formula	symmetry	case	theory	remark	computed direct band gap [eV]	experimental value
B₃N₂P	#156	-	r²SCAN	doubtful: the gap is so narrow that the bands may be crossed or inverted	2.008	-
Li2TaNbO6	C2	-	GW (G0W0 from PBEsol)	-	5.699	-
MgSiN₂ (magnesium silicon nitride)	#156	at 12 GPa	HSE06@PBE	-	3.426	MgSiN2 (Pna21): smallest direct gap = 6.35 eV (film, optical transmittance)
SnC₇	#215	-	GW (G0W0 from PBE)	-	2.418	-
hexagonal diamond silicon	-	-0.5% uniaxial strain along [1-100]	PBEsol	-	0.969	unstrained Si (phase not stated): smallest direct gap = 3.4 eV (4.2 K, at the Γ point)
InGaAlN3	P3m1	-1.2% uniaxial strain along [0001]	PBEsol	-	0.884	-
CdZn7S8	P3m1	+5.4% shear strain between [0001] and [1-100]	HSE06@PBE	-	2.549	-
ZnLa2P2Te	P-6m2	+0.75% biaxial strain in the (0001) plane	PBE0@PBE	-	3.169	-
LaOBiS₂	-	nanosheet, -0.8% biaxial strain in its plane	revPBE+D3(BJ)	-	0.941	-
pyrite-type platinum diphosphide	#205	-	PBEsol	-	1.577	-
ZnCdTe₂	#156	-	HSE06@PBE	-	1.464	-
PbZrO₃ (lead zirconate)	#62	-	PW91	-	2.726	-
orthorhombic lead hafnate	#55	-	HSE06@PBE	-	3.754	band gap = 3.4 eV (perovskite, optical measurement)
Sr2SbNbO6	Pmm2	-	WC	-	1.306	-
AlGa₂P₃	#119	-	GLLB-SC	-	2.840	-
ZnCd₃SeTe₃	#160	at 1.5 GPa	PBEsol	-	0.410	-
ZrNCl (zirconium nitride chloride)	-	nanosheet	PW91	-	2.139	-
In2SeS	R3m	at 4 GPa	HSE06@PBE	-	1.208	-
ZnSiN₂ (zinc silicon nitride)	#156	-0.8% uniaxial strain along [1-100]	HSE06@PBE	-	2.224	-
Ga4Al4As7Sb	Pm	-3% uniaxial strain along [001]	HSE06@PBE	-	1.228	-
CaZn3S4	P3m1	-	HSE06@PBE	-	3.157	-
GaAs (gallium arsenide)	#216	on the lattice of GaP	HSE06	-	2.200	unstrained GaAs (zincblende, F-43m): band gap = 1.42 eV (297 K, earlier measurement quoted from literature)
wurtzite zinc oxide	-	-	PBE+D3(BJ)	-	0.722	band gap = 3.35 eV (hexagonal)
SnGeSi2O8	Pm	-	HSE06@PBE	-	3.841	-